monoclinic Li2TiSe3 (space group #12) was studied in DFT-r2SCAN, where its shear modulus equals 29 GPa and its elastic modulus equals 71 GPa.
Within r2SCAN+rVV10, rhombohedral CoMnSe2 (space group #160) is found to have a ΔH_f of -0.57 eV/atom.
Within r2SCAN+U, monoclinic MnNb3O6 (space group #12) is found to have a ΔH_f of -2.62 eV/atom.
Within DFT-r2SCAN, GdNiB4 (space group Cmmm) is found to have a volume per atom of 9.8 A^3/atom.
Sr3Ir2O9 (space group R-3m) was studied in the learned potential PET-OMATPES, where its MLIP energy of the lowest competing structure found relative to the crystal (both relaxed with the same MLIP) equals 27 meV/atom.
Within DFT-r2SCAN, Ba2PbThO6 (space group Fm-3m) is found to have a volume per atom of 17.3 A^3/atom.
Within DFT-HSE06, defect chalcopyrite CdGa2Te4 is found to have a calculated direct band gap of 1.86 eV.
Within DFT-r2SCAN, tetragonal NpPt2GeSi (space group #129) is found to have a maximum magnetic moment on an individual atom of 3.75 μ_B, a μ_0M_s of 0.00 T, a spin polarization ratio at the Fermi energy (absolute value) of 0.0 % and a ferromagnetic stabilization energy relative to the lowest competing magnetic order of -9 meV per magnetic atom.
Within r2SCAN+rVV10 with independent particles and G0W0's gap, orthorhombic TaI2Cl2 (space group #71) (gap: G0W0, wavelength: 450, thickness: 500) is found to have a polarization anisotropy of the absorption onset of 0.68 eV, an α at λ = 450 nm of 0.23 per μm, a maximum theoretical power conversion efficiency (PCE) of a solar absorber layer 500 nm thick of 8.6 % and an independent-particle electronic dielectric constant of 5.50.
Within DFT-PBE, hexagonal Ti2Sn (space group #194) is found to have a magnetic moment of 0.00 μB per atom.
Within DFT-r2SCAN, monoclinic Si3As2P (space group #10) is found to have a ΔH_f of -0.11 eV/atom.
β-FeSe (space group #129) was studied in r2SCAN linear response, where its linear-response magnon bandwidth W equals 258 meV, its Weiss constant θ from linear-response J_ij equals -1022 K and its spin-wave velocity (linear response) equals 88.5 km/s.
Within HSEsol, rhombohedral Sr2AsCl (space group #166) is found to have a ΔH_f of -1.86 eV/atom.
tetragonal KBrF4 (space group #123) was studied in PBE0, where its calculated direct band gap equals 5.76 eV, its density equals 2.71 g/cm^3 and its energy above the lowest-energy combination of other phases equals 28 meV/atom.
Within r2SCAN+rVV10, tetragonal Cs3Cd2F7 (space group #139) is found to have a volume per atom of 19.4 A^3/atom.
La5Ge3As (space group P63/mcm) was studied in DFT-r2SCAN, where its magnetic moment equals 0.00 μB per atom.
bornhardtite (Co3Se4) was studied in DFT-r2SCAN, where its volume per atom equals 17.8 A^3/atom. Experiment gives Co3Se4 (C2/m) a volume of 16.40 Å³/atom (diffraction).
Within DFT-r2SCAN, triclinic Cr3VS4 (space group #2) is found to have a ΔH_f of -0.99 eV/atom.
RbAgHgTe2 (space group Pnma) was studied in r2SCAN+rVV10, where its shear modulus equals 15 GPa and its elastic modulus equals 40 GPa.
Within r2SCAN+U+rVV10, monoclinic CuNiBr3Cl (space group #7) is found to have a density of 4.77 g/cm^3 and an energy above the lowest-energy combination of other phases of 37 meV/atom.
Cs5Lu3Cr2S10 (space group R-3m) was studied in r2SCAN+rVV10, where its density equals 5.28 g/cm^3, its energy above the lowest-energy combination of other phases equals 24 meV/atom and its crystal binding energy relative to isolated atoms equals 4.54 eV/atom.
Within DFT-HSE06, HgCl (space group P21/c) is found to have a calculated direct band gap of 3.52 eV.
rhombohedral Al3RhO6 (space group #146) was studied in DFT-HSE06, where its calculated bandgap energy equals 4.43 eV.
tetragonal Mn4NI5 (space group #82) was studied in the learned potential PET-OMATPES, where its MLIP energy of the lowest competing structure found relative to the crystal (both relaxed with the same MLIP) equals -45 meV/atom.
tetragonal KCaBi (space group #129) was studied in HSEsol, where its calculated direct band gap equals 1.61 eV, its calculated SOC-corrected band gap equals 1.16 eV, its density equals 4.00 g/cm^3 and its energy above the lowest-energy combination of other phases equals -52 meV/atom.
Within r2SCAN+rVV10, simple hexagonal Si is found to have a magnetic moment of 0.00 μB per atom.
Within DFT-r2SCAN, BaAlBO4 (space group R3) is found to have a calculated bandgap energy of 4.92 eV.
Cs2NaSbCl6 double perovskite was studied in r2SCAN+rVV10, where its density equals 3.40 g/cm^3, its energy above the lowest-energy combination of other phases equals -4 meV/atom and its crystal binding energy relative to isolated atoms equals 3.20 eV/atom.
Within DFT-HSE06, TlCuHfS3 (space group Cmcm) is found to have a calculated direct band gap of 1.77 eV.
rhombohedral Sr2CrRuO6 (space group #148) was studied in PBE+U, where its ΔH_f equals -2.40 eV/atom.
orthorhombic Y2Hf2O7 (space group #38) was studied in DFT-r2SCAN, where its volume per atom equals 12.6 A^3/atom.
Within DFT-r2SCAN, CaAlBO4 (space group I-4) is found to have a volume per atom of 11.0 A^3/atom. When CaAlBO4 (Ccc2) is measured, the volume is 12.89 Å³/atom (diffraction).